With r2SCAN+D3(BJ), we obtain for the tetragonal strontium carbide(110) surface (I4/mmm, no. 139) (film 5.8 angstroms in thickness) a computed lowest direct bandgap of 2.985 eV.
With HSE03, we obtain for the thallium bismuth selenide(11-20) surface (R-3m, no. 166) (film 10.8 angstroms in thickness) a computed lowest direct bandgap of 0.603 eV.
Calculations on the SnSiGe(010) surface (Cm, no. 8) (4.2 Å film with H-terminated surfaces) with PBE0 yield a computed lowest direct bandgap of 3.389 eV.
When GaP (P63mc) is measured, the band gap is 2.19 eV (nanostructure, film, 10 K, photoluminescence excitation). Calculations on wurtzite gallium phosphide (P63mc, no. 186) with PBE+D3(BJ) yield a computed lowest direct bandgap of 1.467 eV.
Measurements on bulk HfO2 (phase not stated) find a smallest direct gap of 5.9 eV. Calculations on the t-hafnium oxide(100) surface (film 3.6 angstroms in thickness) with HSE06@PBE yield a computed lowest direct bandgap of 5.757 eV.
Calculations on a 2D sheet of WMoS3Se (Pm, no. 6) (2-layer-thick film) with HSE06@PBE yield a computed lowest direct bandgap of 1.987 eV.
With DFT (PBE), we obtain for ScAlN2 (P3m1) a computed lowest direct bandgap of 3.287 eV.
With PBE+D3(BJ), we obtain for the (100) surface of K4OI2 (I4/mmm) (5.4 Å film) a computed lowest direct bandgap of 1.743 eV.
Calculations on the LiGaAsI(11-20) surface (R3m, no. 160) (film 6.2 angstroms in thickness) with r2SCAN meta-GGA yield a computed lowest direct bandgap of 1.115 eV.
With DFT (PBE), we obtain for the ordered Hf0.5Zr0.5O2(010) surface (Pc, no. 7) (film 15.7 angstroms in thickness) a computed lowest direct bandgap of 3.781 eV.
In experiments on bulk AlSb (zincblende, F-43m), the smallest direct gap is 2.3 eV (295 K, critical point E0, electroreflectance). With HSE06@PBE, we obtain for the (10-10) surface of wurtzite AlSb (P63mc) (15.1 Å film) a computed lowest direct bandgap of 1.633 eV.
Calculations on the MgSnO2(010) surface (P21/m, no. 11) (film 7.0 angstroms in thickness) with PBE0@PBE yield a computed lowest direct bandgap of 3.467 eV.
In experiments on In0.5Al0.5P (alloy, F-43m), the smallest direct gap is 2.69 eV (film, 5 K). With AM05, we obtain for the CuPt-ordered In0.5Al0.5P(11-20) surface (film 6.0 angstroms in thickness) a computed lowest direct bandgap of 0.543 eV.
With PBE0@PBE, we obtain for a (10-10)-oriented slab of cadmium selenide (≈15-Å-thick layer) a computed lowest direct bandgap of 2.475 eV.
Calculations on thallium hexachlorostannate (Fm-3m, no. 225) with HSE06@PBE yield a computed lowest direct bandgap of 3.732 eV.
When bulk BaSiN2 (Cmce) is measured, the band gap is 4.1 eV (powder, diffuse reflectance). With RPBE, we obtain for the BaSiN2(001) surface (Cmce, no. 64) (film 11.3 angstroms in thickness) a computed lowest direct bandgap of 2.027 eV.